Simulation summary

[PBEsol] zirconium nitride ZrN (Immm, no. 71), hafnium atom occupying a zirconium lattice site, +3% equibiaxial strain parallel to (110), Hf doping level 12.5%: electronic density of states near the Fermi level (within about 0.4 eV) = 0.319 states/eV per atom
[PBEsol] Bi2Sb4Se9, 2D sheet: ionization potential = 5.5 eV
[r2SCAN] cesium vanadium bromide CsVBr3 (P6_3/mmc, no. 194) (remark: not the ground state): unit cell dimension a = 7.628 Å, lattice constant c = 6.484 Å; vs experiment: a = 7.57, c = 6.32 Å (diffraction)
[PBEsol] lanthanum antimonide LaSb2 (Cmce, no. 64), (110) facet, 4.4 Å slab: surface formation energy = 0.6 J m-2